* monoclinic HAlTeO5 [C2/c]: r2SCAN formation energy per atom -1.66 eV per atom
* monoclinic Tl2HfCl4Br2 [C2/m]: HSE06 formation energy per atom -1.57 eV per atom
* tetragonal Ba2Cu2AsSbF2 [P4mm]: PET-MAD-S 1.6 (machine-learned potential) (remark: doubtful: it relaxed to a cell whose proportions differ from the given one's by over 8%) formation energy per atom -1.92 eV per atom
* CaNi2AlIn [I-4m2]: AM05 (remark: doubtful: it includes the strain energy of another functional's geometry) formation energy per atom -0.17 eV per atom
* trigonal Pb3Sn3S4Se2 [P3m1]: PBEsol formation energy per atom -0.51 eV per atom
* orthorhombic Cs2Mg2Zn6As3P3 [Fmm2], Fmm2 atomic arrangement with 57% mixed pairs: PET-OMat-S (machine-learned potential) formation energy per atom -0.42 eV per atom
* trigonal Fe3Co3Pt4 [P3m1]: PBEsol formation energy per atom 0.04 eV per atom
* orthorhombic C5H7I2N5 [Pnma]: r2SCAN+D3(BJ)+SOC formation energy per atom -0.21 eV per atom
* rhombohedral Rh3Ag2 [R-3m]: r2SCAN formation energy per atom 0.11 eV per atom
* orthorhombic La4Ge2SSe [Imma], Imma atomic arrangement with 46% mixed pairs: HSE06 (remark: doubtful: it includes the strain energy of another functional's geometry) formation energy per atom -1.65 eV per atom
* hexagonal BaCaSi4 [P6/mmm]: r2SCAN formation energy per atom -0.36 eV per atom
* orthorhombic Ni3Ag3Ga2 [Pmmm]: r2SCAN formation energy per atom 0.00 eV per atom
* tetragonal SrAuTeF [P4/nmm]: r2SCAN formation energy per atom -2.03 eV per atom
* C3H6O [P21/c]: rVV10 formation energy per atom -0.35 eV per atom
* orthorhombic Ti3Pd4Si4 [Immm]: MACE-MPA-0 (machine-learned potential) formation energy per atom -0.71 eV per atom
* monoclinic Hg3Bi2S2Cl8 [C2/m]: SevenNet-l3i5+D3(BJ) (machine-learned potential) formation energy per atom -0.85 eV per atom
* rhombohedral CuTeAsSe [R3m]: mBEEF formation energy per atom 0.00 eV per atom
* trigonal Ru2NiCu5 [P3m1]: vdW-DF-C09 (remark: doubtful: it includes the strain energy of another functional's geometry) formation energy per atom 0.17 eV per atom
* orthorhombic Zr2PtSi2 [Immm]: r2SCAN formation energy per atom -1.10 eV per atom
* 2H-TaS2 [P6_3/mmc]: rev-vdW-DF2 formation energy per atom -1.20 eV per atom; vs measured: formation enthalpy = -354 kJ/mol, or -1.223 eV/atom (powder, Kubaschewski's thermochemical tables)
* cubic NiRhAl2 [Fm-3m]: SCAN formation energy per atom -1.01 eV per atom
* monoclinic CoTi2S4 [C2/m]: r2SCAN formation energy per atom -1.31 eV per atom
* tetragonal USbSe [P4/nmm]: HSE06 formation energy per atom -1.42 eV per atom
* SnSb3 [Pmm2]: WC (remark: doubtful: it includes the strain energy of another functional's geometry) formation energy per atom 0.01 eV per atom
* CaRhN [P42/mmc]: SevenNet-l3i5 (machine-learned potential) formation energy per atom -0.60 eV per atom
* trigonal In4NPBi2 [P3m1]: r2SCAN formation energy per atom 0.11 eV per atom
* orthorhombic Hf4TiMo [Amm2]: PET-OMat-S (machine-learned potential) formation energy per atom 0.03 eV per atom
* rhombohedral SrPtBr6 [R-3m]: rVV10 formation energy per atom -1.21 eV per atom
* Nb8Ga [I4/mmm]: PET-OMAD-S (machine-learned potential) formation energy per atom -0.05 eV per atom
* orthorhombic Hf3ZrC3N [Amm2]: PET-MAD-S 1.6 (machine-learned potential) formation energy per atom -1.37 eV per atom
* monoclinic Al2F3 [C2/m]: PET-MAD-S 1.6 (machine-learned potential) formation energy per atom -2.68 eV per atom
* tetragonal K2NiCl4 [I4/mmm]: LDA (remark: doubtful) formation energy per atom -1.56 eV per atom